## ordered Si0.5Ge0.5 (Cm, No. 8)
GFN1-xTB (tight binding) results
V/N: 23.1 Å³ per atom

## RbLuAsI (R3m), at 2 GPa
SCAN results
V/N: 31.9 Å³ per atom

## mercuric sulfide (P3121, No. 152)
LDA results
V/N: 20.0 Å³ per atom
expt.: volume 23.55 Å³/atom (diffraction)

## Cd2MnS3 (Imm2)
CHGNet 0.3.0+D3(BJ) (machine-learned potential) results
V/N: 23.5 Å³ per atom